Q: What does DFT-LDA give for Ba2NbTiO6 [P4/mmm]?
A: The volume is 12.8 Å³/atom.

In experiments on CeC3O6H3 (R3m), the volume is 10.49 Å³/atom (296 K, diffraction).
Q: What does MACE-MPA-0 (machine-learned potential) give for rhombohedral CeC3O6H3 [R3m]?
A: The volume is 10.6 Å³/atom.

Experimentally, Cs2O (R-3m) has a volume of 33.10 Å³/atom (diffraction).
Q: What does GGA-PBEsol give for anti-CdCl2-type Cs2O?
A: The volume is 33.7 Å³/atom.

Experimentally, Rb2S (Fm-3m) has a volume of 37.31 Å³/atom (diffraction).
Q: What does SevenNet-l3i5+D3(BJ) (machine-learned potential) give for anti-PbCl2-type Rb2S?
A: The volume is 34.7 Å³/atom.

Task: estimate the PBE+D3(BJ) result for rhombohedral Ga2B3N4P [R3m].
Answer: volume 9.1 Å³/atom

When unstrained SiO2 (P3221) is measured, the volume is 12.54 Å³/atom (diffraction).
Q: What does Vashishta (force field) give for SiO2 [Ama2] (+2% biaxial strain in the (100) plane)?
A: The volume is 15.1 Å³/atom.

Q: What does GGA-PBEsol give for rocksalt BaO?
A: The volume is 20.9 Å³/atom.

Q: What does GGA-PBE give for trigonal TiCrAlC [P-3m1] (-2% (0001) biaxial strain)?
A: The volume is 12.1 Å³/atom.

When FeSe2 (Pnnm) is measured, the volume is 16.51 Å³/atom (148 K, diffraction).
Q: What does PET-MAD-S 1.6 (machine-learned potential) give for marcasite-type FeSe2 [Pnnm]?
A: The volume is 16.5 Å³/atom.

When Zn3As2 (Pn-3m) is measured, the volume is 19.61 Å³/atom (diffraction).
Q: What does PET-MAD-S 1.6 (machine-learned potential) give for Zn3As2 [Pn-3m]?
A: The volume is 20.0 Å³/atom.

In experiments on unstrained VCoSi (Pnma), the volume is 12.23 Å³/atom (293 K, diffraction).
Task: estimate the GGA-PBE result for orthorhombic VCoSi [Pnma] (+1% (001) biaxial strain).
Answer: volume 12.2 Å³/atom

Task: estimate the SevenNet-0 (machine-learned potential) result for cubic AuBi3 [Pm-3m].
Answer: volume 28.3 Å³/atom

In experiments on MoN (P63mc) at ambient pressure, the volume is 10.01 Å³/atom (diffraction).
Q: What does PET-OMAD-S (machine-learned potential) give for hexagonal MoN [P63/mmc] (at a pressure of 12 GPa)?
A: The volume is 9.5 Å³/atom.

Q: What does r2SCAN+D3(BJ)-ATM give for MgZnO2 [R3m] (-1.2% biaxial strain in the (0001) plane)?
A: The volume is 11.5 Å³/atom.

Task: estimate the DFT-LDA result for orthorhombic SiGe [Pmm2] (+1.5% (001) biaxial strain).
Answer: volume 21.3 Å³/atom

Task: estimate the GGA-PBE result for monoclinic NbNiGe2Si2 [C2].
Answer: volume 15.2 Å³/atom

In the lab, unstrained TiN (Fm-3m) shows a volume of 9.51 Å³/atom (diffraction).
Q: What does GGA-PBE give for δ-TiN (uniaxial [110] strain of +0.5%)?
A: The volume is 9.6 Å³/atom.

Task: estimate the GGA-PBEsol result for ScGaAl2N4 [Pm].
Answer: volume 11.6 Å³/atom

Task: estimate the SevenNet-0 (machine-learned potential) result for monoclinic Ga5AlAs6 [Cm] (uniaxial [001] strain of +0.8%).
Answer: volume 23.8 Å³/atom

In the lab, unstrained Ru2P (Pnma) shows a volume of 13.09 Å³/atom (diffraction).
Q: What does SevenNet-l3i5 (machine-learned potential) give for Ru2P [Pnma] (-0.5% biaxial strain in the (001) plane)?
A: The volume is 13.5 Å³/atom.

Task: estimate the SevenNet-l3i5 (machine-learned potential) result for trigonal HfZr2N3 [P-3m1] (-3% (0001) biaxial strain).
Answer: volume 11.7 Å³/atom

Q: What does r2SCAN+D4 give for orthorhombic AgMg2GaSe4 [Pmn21] (+2.4% (010) biaxial strain)?
A: The volume is 25.8 Å³/atom.

Task: estimate the GGA-PBE result for tetragonal RbCaInP2 [P-4m2].
Answer: volume 34.9 Å³/atom

In the lab, Ni (Fm-3m) shows a volume of 10.94 Å³/atom (293 K, diffraction).
Task: estimate the EAM (force field) result for Ni [I4/mmm].
Answer: volume 10.9 Å³/atom